Formula & Space group & Case & Method & Remark & Volume per atom [Å3/atom] & measured \\
\hline
ScPt2Cd & P4/mmm & - & DFT-r2SCAN & - & 17.4 & - \\
B$_{2}$NP & Pmma & - & rev-vdW-DF2 & - & 12.1 & - \\
chalcopyrite copper gallium sulfide & - & - & PET-MAD-S 1.6+D3(BJ) (machine-learned potential) & - & 18.3 & volume = 18.72 Å³/atom (diffraction) \\
HfTa2S2Se4 & P3m1 & +4.5% biaxial strain in the (0001) plane & r2SCAN+D3(BJ) & - & 24.6 & - \\
HgZn$_{6}$Se$_{7}$ & R3m & - & DFT-r2SCAN & - & 23.6 & - \\
Bi$_{2}$O$_{2}$Te (bismuth oxytelluride) & I4/mmm & - & DFT-PBEsol & - & 19.9 & - \\
Ni2In-type MnNiSi & - & - & DFT-HSE06 & doubtful & 12.5 & - \\
ordered Mg$_{0.25}$Cd$_{0.25}$Zn$_{0.25}$Hg$_{0.25}$Te & Pmm2 & -2% strain applied along the [010] axis & PET-MAD-S 1.6 (machine-learned potential) & - & 32.9 & - \\
Co$_{3}$Sn$_{2}$S$_{2}$ & R$\bar{3}$m & - & DFT-PBEsol & - & 15.0 & volume = 15.54 Å³/atom (diffraction) \\
YMnC$_{2}$ & Cmcm & moments aligned ↑↑↓↓ & DFT-r2SCAN & doubtful & 12.1 & - \\
Sr$_{2}$AlTaO$_{6}$ (strontium aluminum tantalate) & P4/mmm & P4/mmm chemical order, 67% hetero-pairs & DFT-HSE06 & - & 11.9 & - \\
IrPt3 & P4/nmm & - & DFT-PBEsol & - & 14.8 & - \\
HfZrAg & P4/nmm & - & DFT-r2SCAN & - & 20.8 & - \\
RuCo$_{2}$Ni$_{2}$Si$_{10}$ & R3m & - & MACE-MPA-0 (machine-learned potential) & - & 13.5 & - \\
V8Au & I4/mmm & - & DFT-PBEsol & - & 13.4 & - \\
Ta$_{5}$W & P$\bar{3}$m1 & - & DFT-PBEsol & - & 17.3 & - \\
MnFeCo$_{2}$Ge$_{2}$ & Pmc2$_{1}$ & - & MACE-MPA-0 (machine-learned potential) & doubtful: it relaxed to a cell whose proportions differ from the given one's by over 8% & 12.3 & - \\
EuAu & Cmcm & biaxially strained by -1.6% in the (001) plane & DFT-PBEsol & - & 25.3 & - \\
BaPb$_{3}$ & R$\bar{3}$m & - & DFT-PBEsol & - & 32.5 & - \\
C$_{6}$H$_{10}$Cl$_{4}$N$_{4}$Sn & P$\bar{1}$ & pressurized to 4 GPa & HSE06+D3 & - & 11.3 & - \\
σ-Ta2Al & P42/mnm & +1% uniaxial strain along [100] & DFT-r2SCAN & - & 17.1 & - \\
LiS$_{2}$ & Pa$\bar{3}$ & - & r2SCAN+D4 & - & 18.1 & - \\
CH$_{3}$GeNO & Pnma & pressurized to 6 GPa & HSE06+D3 & - & 9.8 & - \\
InBPAs & R3m & - & PET-OMAD-S (machine-learned potential) & - & 17.9 & - \\